ZnCd3S4 [Cm], P1 order with 46% unlike pairs / PBEsol+D3(BJ) / theoretical band-gap energy: 1.17 eV
PbSnSTe [R3m], at 2 GPa / GW (G0W0 from PBE) / theoretical band-gap energy: 0.27 eV
CuWO3 [Pm-3m, no. 221] / r2SCAN / theoretical band-gap energy: 0.00 eV
ordered Zr0.5Ti0.5O2 [P-4m2, no. 115] / LDA+U / theoretical band-gap energy: 2.70 eV; vs measured: Zr0.5Ti0.5O2 (alloy, Pbcn): band gap 3.65 eV (diffuse reflectance at room temperature)